MN12-L run on Mg3Cu2Hg2P4 [#164] finished: calculated band gap E_g = 0.0 eV
DFT-LDA run on TaMo2W3Al2 [#5] finished: calculated band gap E_g = 0.0 eV
HSE06+D3(BJ) run on C9H5N [P-1], -0.75% biaxial strain in the (001) plane finished: calculated band gap E_g = 3.9 eV
B3PW91 run on delafossite copper indium oxide, [0001]–[11-20] shear strain: +3.38% finished: calculated band gap E_g = 2.1 eV
rVV10 run on C20H17ClN2O4 [#1] finished: calculated band gap E_g = 3.1 eV
r²SCAN run on C54 titanium digermanide, (010) biaxial strain, ε = +1% finished: calculated band gap E_g = 0.0 eV [measured: unstrained TiGe2 (Fddd): band gap 0 eV (metallic, no gap)]
BEEF-vdW run on CaBi3Fe3TiO12 [#146], in the SrBi3Fe3TiO12 lattice finished: calculated band gap E_g = 0.2 eV
HSE run on FeAl [Pm-3m], -0.8% biaxial strain in the (111) plane finished: calculated band gap E_g = 0.0 eV [measured: unstrained FeAl (Pm-3m): band gap 0 eV (metallic, no gap)]
HSE run on Ca2Mg2SiGe [#11] finished: calculated band gap E_g = 0.3 eV
PBEsol+SOC run on VSnSe2Te2 [#10] (remark: not the ground state) finished: calculated band gap E_g = 0.0 eV
r²SCAN run on V5Se4 [#87], uniaxial strain ε = +3% along [100] finished: calculated band gap E_g = 0.0 eV
GGA-PBEsol run on Mg4Pt2Ag [R-3m] finished: calculated band gap E_g = 0.0 eV